ScBC (Pmmm) was studied in r2SCAN meta-GGA, where its mean atomic volume equals 9.0 Å3/atom. Within r2SCAN+rVV10, orthorhombic NiTa2Se5 is found to have a net magnetic moment μ of 0.00 μB per atom. tetragonal barium carbodiimide was studied in HSE06 hybrid DFT, where its theoretical energy band gap equals 3.83 eV. CrTiF7 (Imma) was studied in r2SCAN+U, where its mean atomic volume equals 14.1 Å3/atom. LiSc2NbC2 (P6_3/mmc) (compare: elements) was studied in RPBE, where its volume calculated with the RPBE functional equals 16.59 Å3/atom and its energy of formation E_f at the RPBE level equals -0.439 eV atom⁻¹. Within r2SCAN meta-GGA, KTcTlH9 (R3) is found to have a theoretical Eg^dir of 3.95 eV. NaLaGe (Pnma) was studied in HSE06 hybrid DFT, where its net magnetic moment μ equals 0.00 μB per atom. Within r2SCAN+U+rVV10, NiThO3 (Pm-3m) is found to have a site magnetic moment (max.) of 1.55 Bohr magnetons, a magnetization of 0.00 T and an energy gain of the FM state over the most stable alternative spin configuration of -262 meV per magnetic atom. Within r2SCAN+U, BaCo2O4 (Ama2) is found to have a site magnetic moment (max.) of 2.71 Bohr magnetons, a magnetization of 0.00 T and an energy gain of the FM state over the most stable alternative spin configuration of -273 meV per magnetic atom. aluminium arsenite (R-3) was studied in r2SCAN meta-GGA, where its net magnetic moment μ equals 0.00 μB per atom. Within r2SCAN meta-GGA, LiTaFe2H6 (Fm-3m) is found to have a modulus of rigidity (G) of 70 GPa and an elastic modulus of 181 GPa. Within r2SCAN meta-GGA, LuAuAl (P-6m2) (spin-unpolarized) is found to have a mean atomic volume of 20.0 Å3/atom. Within r2SCAN meta-GGA, PdSbO4 (Cmmm) is found to have a mean atomic volume of 11.6 Å3/atom. Within r2SCAN meta-GGA, Sr2NiH4 (P2_13) is found to have a net magnetic moment μ of 0.00 μB per atom. V4W3Os5 (P4/mmm) was studied in r2SCAN meta-GGA, where its site magnetic moment (max.) equals 0.96 Bohr magnetons, its magnetization equals 0.00 T, its unsigned degree of spin polarisation at EF equals 0.0 % and its energy gain of the FM state over the most stable alternative spin configuration equals -1 meV per magnetic atom. Within r2SCAN+U, Cs4Mn2F11 (I4mm) (remark: the magnetic order is undecided) is found to have a net magnetic moment μ of 0.41 μB per atom. Within r2SCAN meta-GGA, BaAg3(PO4)2 (C2/m) is found to have a net magnetic moment μ of 0.00 μB per atom. Within r2SCAN meta-GGA, Li2SrCrN3 (Pbca) is found to have a density ρ of 3.72 g/cm³, a decomposition energy ΔEd (compound minus competing phases) of -7 meV per atom and a cohesive energy of 4.19 eV atom⁻¹. Within r2SCAN+rVV10, Na2Nb3Tc3Te6 (P-6) is found to have a net magnetic moment μ of 0.00 μB per atom. Within r2SCAN+U+rVV10, SnMoCl6 (P2) is found to have a density ρ of 3.27 g/cm³. CrWO4 (I4_1md) was studied in r2SCAN+U, where its mean atomic volume equals 10.7 Å3/atom. Within r2SCAN+rVV10, Cs4SnTe2Se (Cm) is found to have a density ρ of 4.17 g/cm³, a decomposition energy ΔEd (compound minus competing phases) of 51 meV per atom and a cohesive energy of 2.88 eV atom⁻¹. Co5Pd (P4/mmm) was studied in r2SCAN meta-GGA, where its net magnetic moment μ equals 1.67 μB per atom. As measured, La2C3 (I-43d) has a volume of 17.14 Å³/atom (diffraction). dilanthanum tricarbide (I-43d) was studied in GGA-PBE, where its mean atomic volume equals 17.2 Å3/atom.